* Fe<sub>3</sub>UB<sub>2</sub> [No. 191], +4.5% biaxial strain in the (0001) plane: DFT (r2SCAN) lattice constant a 5.299 Å, lattice constant c 2.735 Å, density 10.67 g/cm³, mean distance to the nearest neighbour 2.166 Å, shortest distance from B to its first shell of neighbours 2.052 Å, longest distance from B to its first shell of neighbours 2.052 Å [lab value: unstrained Fe3UB2 (P6/mmm): a = 5.051, c = 2.997 Å (diffraction)]
* BiSn<sub>2</sub>SbSe<sub>5</sub> [No. 36]: DFT-PBEsol lattice constant a 4.044 Å, lattice constant b 17.46 Å, lattice constant c 14.37 Å, density 6.304 g/cm³, mean distance to the nearest neighbour 2.836 Å